With HSE06 hybrid DFT, we obtain for ZnHfNb2O8 (space group P2) a computed lowest direct bandgap of 4.98 eV.

Calculations on Mg3VO4 (space group Cmmm) with HSE06 hybrid DFT yield a computed lowest direct bandgap of 3.26 eV and a density of 4.13 g/cm³.

Calculations on NaHS (space group P21/m) with HSE06 hybrid DFT yield a computed lowest direct bandgap of 4.41 eV.

Calculations on TlNbWO$_{6}$ (space group #46) with HSE06 hybrid DFT yield a computed lowest direct bandgap of 4.46 eV, a density of 6.75 g/cm³ and a decomposition energy ΔE$_{d}$ (compound minus competing phases) of -26 meV/atom.

With HSE06 hybrid DFT, we obtain for cubic perovskite KPaO$_{3}$ a computed lowest direct bandgap of 5.36 eV.

Calculations on ordered GaSe$_{0.5}$S$_{0.5}$ (space group #164) with HSE06 hybrid DFT yield a computed lowest direct bandgap of 2.27 eV.

Measurements on TlInS2 (monoclinic layered, C2/c) find a smallest direct gap of 2.28 eV (300 K, optical measurements). Calculations on thallium indium sulfide-III (space group #194) with HSEsol yield a computed lowest direct bandgap of 1.93 eV, a density of 6.85 g/cm³ and a decomposition energy ΔE$_{d}$ (compound minus competing phases) of -19 meV/atom.

With HSE06 hybrid DFT, we obtain for LuHfN$_{2}$Br (space group #166) a computed lowest direct bandgap of 2.74 eV.

Calculations on SbNS$_{2}$F$_{6}$ (space group #12) with HSE06 hybrid DFT yield a computed lowest direct bandgap of 3.45 eV.

With r2SCAN0, we obtain for barium hexafluoroplumbate(IV) (space group #166) a computed lowest direct bandgap of 6.93 eV, a density of 6.10 g/cm³ and a decomposition energy ΔE$_{d}$ (compound minus competing phases) of 11 meV/atom.

When AgAlTe2 (I-42d) is measured, the band gap is 2.3 eV. With HSEsol, we obtain for chalcopyrite silver aluminum ditelluride a computed lowest direct bandgap of 2.09 eV, a density of 5.43 g/cm³ and a decomposition energy ΔE$_{d}$ (compound minus competing phases) of -61 meV/atom.

With HSE06 hybrid DFT, we obtain for BaMgTaN3 (space group Imm2) a computed lowest direct bandgap of 2.40 eV.

Calculations on RaCd2As2 (space group P-3m1) with HSE06 hybrid DFT yield a computed lowest direct bandgap of 0.66 eV and a density of 6.92 g/cm³.

With HSE06 hybrid DFT, we obtain for Er$_{2}$O$_{2}$(SO$_{4}$) (space group #121) (remark: 4f levels left out) a computed lowest direct bandgap of 7.45 eV.

Calculations on HgFe$_{2}$OF$_{5}$ (space group #119) with r2SCAN+U yield a computed lowest direct bandgap of 2.91 eV.

Calculations on Gd3GaS6 (space group Pnnm) with GGA-PBE yield a computed lowest direct bandgap of 0.81 eV.

Calculations on Sr$_{3}$AlN$_{3}$ (space group #176) with HSE06 hybrid DFT yield a computed lowest direct bandgap of 1.45 eV, a density of 4.12 g/cm³ and a decomposition energy ΔE$_{d}$ (compound minus competing phases) of 63 meV/atom.

When LiInTe2 (I-42d) is measured, the band gap is 1.5 eV (tetragonal, direct) and the density is 4.87 g/cm³ (tetragonal). Calculations on chalcopyrite LiInTe2 (space group I-42d) with HSE06 hybrid DFT yield a computed lowest direct bandgap of 2.28 eV, a density of 4.67 g/cm³ and a decomposition energy ΔE$_{d}$ (compound minus competing phases) of -62 meV/atom.

Calculations on Ruddlesden-Popper Sr$_{3}$Cr$_{2}$O$_{7}$ with r2SCAN+U yield a computed lowest direct bandgap of 0.22 eV.

Experiment gives NiWO4 (P2/c) a smallest direct gap of 3.0 eV (nanostructure, UV-Vis-NIR absorbance). With r2SCAN+U, we obtain for nickel tungsten oxide (space group #14) a computed lowest direct bandgap of 1.34 eV.

Experiment gives VO2 (P21/c) a density of 4.65 g/cm³ (monoclinic, X-ray density). Calculations on vanadium(IV) oxide(M1) (space group #14) with HSE06 hybrid DFT yield a computed lowest direct bandgap of 2.21 eV and a density of 4.65 g/cm³.

Calculations on DyBi2O4Cl (space group P4/mmm) with HSE06 hybrid DFT (remark: 4f levels left out) yield a computed lowest direct bandgap of 2.73 eV.

As measured, Tl2SnS3 (monoclinic, C2/m) has a band gap of 1.44 eV. Calculations on Tl$_{2}$SnS$_{3}$ (space group #11) with HSE06 hybrid DFT yield a computed lowest direct bandgap of 1.34 eV.

With HSEsol, we obtain for CsNa$_{2}$Zn$_{3}$Sb$_{3}$ (space group #189) a computed lowest direct bandgap of 1.21 eV, a density of 4.51 g/cm³ and a decomposition energy ΔE$_{d}$ (compound minus competing phases) of 72 meV/atom.

With r2SCAN+rVV10, we obtain for CsLiBeO2 (space group Pbcm) a computed lowest direct bandgap of 2.89 eV.

Calculations on K$_{2}$WCl$_{4}$ (space group #123) with r2SCAN+U yield a computed lowest direct bandgap of 3.05 eV.

Calculations on KBaBi (space group #216) with HSE06 hybrid DFT yield a computed lowest direct bandgap of 1.80 eV.

With r2SCANh, we obtain for LuHfSbO6 (space group P321) a computed lowest direct bandgap of 5.45 eV, a computed energy gap including spin-orbit interaction of 5.36 eV, a density of 8.46 g/cm³ and a decomposition energy ΔE$_{d}$ (compound minus competing phases) of 41 meV/atom.

With HSE06 hybrid DFT, we obtain for SrHgCdF$_{6}$ (space group #174) a computed lowest direct bandgap of 4.96 eV.

Calculations on MgInF$_{3}$ (space group #221) with HSE06 hybrid DFT yield a computed lowest direct bandgap of 4.10 eV, a density of 4.72 g/cm³ and a decomposition energy ΔE$_{d}$ (compound minus competing phases) of 118 meV/atom.

In the lab, BaAl2S4 (cubic, Pa-3) shows a band gap of 4.1 eV. Calculations on barium aluminum sulfide (space group #82) with HSE06 hybrid DFT yield a computed lowest direct bandgap of 5.03 eV, a density of 2.86 g/cm³ and a decomposition energy ΔE$_{d}$ (compound minus competing phases) of 66 meV/atom.

With HSE06 hybrid DFT, we obtain for cesium hexafluorobromate(V) (space group #148) a computed lowest direct bandgap of 5.26 eV.